DFT results

ordered TiCl₁.₅I₁.₅ (Pm) was studied in PBE+D2, where its average DOS within approximately ±0.4 eV of the Fermi level equals 0.519 states/eV per atom and its maximum site-projected spin moment equals 0.075 μ_B.
ω-tungsten diboride was studied in WC, where its average DOS within approximately ±0.4 eV of the Fermi level equals 0.274 states/eV per atom.
Si₇C (P-43m) was studied in GFN1-xTB (tight binding), where its average DOS within approximately ±0.4 eV of the Fermi level equals 0.212 states/eV per atom.
Within PBEsol, the neutral point defect V_Nb (site 1 of 4) in TaNb₅C₆ (tantalum niobium carbide) (P-6) (36-atom cell) is found to have an average DOS within approximately ±0.4 eV of the Fermi level of 0.400 states/eV per atom.
Within PW91, intermetallic MoCuAl₄ (I4/mmm) is found to have an average DOS within approximately ±0.4 eV of the Fermi level of 0.176 states/eV per atom.
Within r2SCAN, the neutral point defect Cᵢ in ordered W₀.₅Mo₀.₅N (P3m1) (32-atom cell) is found to have an average DOS within approximately ±0.4 eV of the Fermi level of 0.338 states/eV per atom.
Within PBEsol, Ni substituting for Co (site 6 of 7) in Ir3Co7 (P3m1) (14.3% Ni) (remark: doubtful) is found to have an average DOS within approximately ±0.4 eV of the Fermi level of 1.150 states/eV per atom, a spin polarization around the Fermi energy of -24.47 % and a net spin magnetic moment per cell of 10.5 μ_B.
Within PBE, Pd₂InSb (palladium indium antimonide) (P4/mmm) is found to have an average DOS within approximately ±0.4 eV of the Fermi level of 0.370 states/eV per atom.
Within PBE, In (Fm-3m) is found to have an average DOS within approximately ±0.4 eV of the Fermi level of 0.476 states/eV per atom.
Within LAK, the neutral point defect V_Zr in ZrN (zirconium mononitride) (P6₃/mmc) (under +0.8% of biaxial strain in the (0001) plane, 36-atom cell) is found to have an average DOS within approximately ±0.4 eV of the Fermi level of 0.254 states/eV per atom.
Within PBE, cattierite (cobalt disulfide) is found to have an average DOS within approximately ±0.4 eV of the Fermi level of 0.532 states/eV per atom, a spin polarization around the Fermi energy of 35.27 % and a maximum site-projected spin moment of 0.759 μ_B. Experiment gives it an ordered moment of 0.9 μB (pyrite, for Co, 2 K).
intermetallic Li₂Mg(100) surface (Cmcm) (12.2 Å film) was studied in r2SCAN, where its average DOS within approximately ±0.4 eV of the Fermi level equals 0.512 states/eV per atom.